Computed values

crystal  symmetry  theory  energy of formation [eV per atom]  measured
potassium tetrachlorocobaltate (K₂CoCl₄)  P2₁/m  r2SCAN  -1.7  -
LiFeO2  Pna21  r2SCAN  -1.9  LiFeO2 (alloy, Fm-3m): formation enthalpy -750.7 kJ/mol, or -1.945 eV/atom (solution calorimetry)